First-principles data

* CdI2-type FeBr2 [P-3m1], sheet, 2 layers: PBEsol work function 4.93 eV
* YNbO₄ [P2₁, no. 4], (0 0 1)-oriented surface, 5.3 Å thick: PBE electron affinity 1.14 eV
* SrAl₂Si₂ [P3̄m1, no. 164], (101̄1)-oriented surface, 9.7 Å thick: r2SCAN calculated energy band gap 0.00 eV
* delta′-Ti₂N: BLYP (remark: doubtful: it includes the strain energy of another functional's geometry) heat of formation -1.25 eV/atom; vs experimental value: Ti2N (P42/mnm): formation enthalpy = -397.4 kJ/mol (handbook value quoted as experimental)
* ordered Ga₀.₂₅Al₀.₇₅As₀.₂₅Sb₀.₇₅ [R3m, no. 160], neutral vacant As site, 32-site supercell, all Δμ = 0 relative to the elemental phases: WC (remark: doubtful: it includes the strain energy of another functional's geometry) ΔE_f 3.34 eV
* beta-Ge₃N₄, (0001)-oriented surface, 4.6 Å thick: HSE06@PBE electron affinity 5.47 eV
* Ge₂Sc₂Se₅ [P3̄m1, no. 164], ultrathin sheet, 2L: r²SCAN+rVV10 electron affinity 4.93 eV
* Ag₃PS₄ [Pmn2₁, no. 31], (1 0 0)-oriented surface, 11.3 Å thick: PBE ionization energy 5.66 eV
* NbCrN [P4/nmm, no. 129], (1 0 0)-oriented surface, 7.5 Å thick: PBEsol (remark: doubtful) mean distance to the closest neighbouring atom 1.997 Å, film thickness measured between the outermost atomic centers 6.212 Å, smallest interatomic separation 1.907 Å
* FeB-type TiSi [Pnma], (100) surface, 9.8 Å film: PET-OMat-S (machine-learned potential) specific surface energy 2.27 J/m2
* cubic ZnIn2S4 [Fd-3m]: SCAN calculated energy band gap 1.60 eV; vs experimental value: band gap = 2.4 eV (spinel, 80 K, photoluminescence and resonant Raman)
* CaGaN [P4/nmm, no. 129], Zn dopant on a Ga site, 12.5% Zn-doped: PBE mean density of states in a window of roughly ±0.4 eV centred on E_F 0.147 states/eV per atom